Simulation summary

compound; symmetry; lab value; functional; volume [Å³/atom]
AcGe; #63; -; r2SCAN meta-GGA; 30.5
Pb6Se2SnTa; #164; -; r2SCAN meta-GGA; 28.1
IMo2NbTe5; #160; -; r²SCAN+rVV10; 26.4
Fe2O3; #12; Fe2O3 (R-3c): volume = 10.04 Å³/atom (diffraction); r²SCAN+U; 11.0
Ca3LaAs3; R3c; -; r2SCAN meta-GGA; 26.5
As2O7Th; #63; -; DFT (PBE); 20.8
LiSb3Zn4; #166; -; DFT (PBE); 23.6
AgVF7; P-1; -; r²SCAN+U; 15.0